{"compound": "Ge4SSeTe2", "space_group": "Pm", "method": "rVV10", "average volume per atom [Å3/atom]": 27.1}
{"compound": "tetragonal niobium(IV) oxide (NbO2)", "space_group": "I4_1/amd, tetragonal", "experiment": "NbO2 (I41/a): volume = 11.69 Å³/atom (diffraction)", "method": "LDA", "average volume per atom [Å3/atom]": 11.4}
{"compound": "rhombohedral Zr2Al4C5", "space_group": "R-3m, rhombohedral", "experiment": "Zr2Al4C5 (R3m): volume = 11.86 Å³/atom (diffraction)", "method": "PBEsol", "average volume per atom [Å3/atom]": 11.9}
{"compound": "tetragonal Zn2MnLa", "space_group": "P4/mmm, tetragonal", "method": "PET-OMat-S (machine-learned potential)", "average volume per atom [Å3/atom]": 19.8}